Computed values

YMnInTe₃ in Cmcm | r2SCAN+rVV10 | DOS effective mass md* of the conduction band: 3.4 m_0 | 300 K effective density of conduction-band states NC: 1.6e+20 cm^-3 | CB1–CB2 separation within the CBM spin channel: 0.00 eV | effective mass (holes): 0.62 m_0 | valence-band density-of-states effective mass: 1.1 m_0 | valence-band effective DOS at 300 K: 2.8e+19 cm^-3
tin monoxide in Pmn2₁ | r2SCAN+rVV10 | bulk modulus B: 21 GPa; vs observed: SnO (P4/nmm): bulk modulus = 35 GPa (powder, energy-dispersive X-ray diffraction under pressure)
ordered Na₁.₅Li₀.₅PuTe₃ in C2/m | r2SCAN+rVV10 | electric field gradient Vzz at Li: 0.008 ×10²¹ V/m² | asymmetry parameter η of the Li EFG tensor: 0.28 | abs(CQ) for Li: 0.0080 MHz | highest nuclear quadrupole resonance frequency of lithium: 0.004 MHz
ZnPt₂Se₃ in P3̄m1 | DFT (r2SCAN) | intensity reflection coefficient at 450 nm: 50 % | intensity reflection coefficient at 550 nm: 47 % | intensity reflection coefficient at 633 nm: 48 % | intensity reflection coefficient at 650 nm: 48 %
Mn2Co in C2/m | DFT (r2SCAN) | electric field gradient Vzz at Co: 0.87 ×10²¹ V/m² | asymmetry parameter η of the Co EFG tensor: 0.25 | abs(CQ) for Co: 8.85 MHz | highest nuclear quadrupole resonance frequency of cobalt: 1.88 MHz
CeNbO₄Cl in C2/m | DFT (r2SCAN) | E_f: -2.99 eV/atom
C18H26Lu2N2O20 in P-1 | r2SCAN+rVV10 | hull distance: 116 meV atom⁻¹ | cohesive energy: 4.99 eV/atom | crystallographic density Dx: 2.40 g/cc
SrIn2S4 in Fddd | r2SCAN+rVV10 | bulk modulus divided by modulus of rigidity: 1.95 | longitudinal wave speed cL: 4.10 km s⁻¹ | transverse sound velocity: 2.26 km s⁻¹ | mean sound speed: 2.52 km s⁻¹ | Debye temp.: 254 K | κ_min: 0.55 W/m·K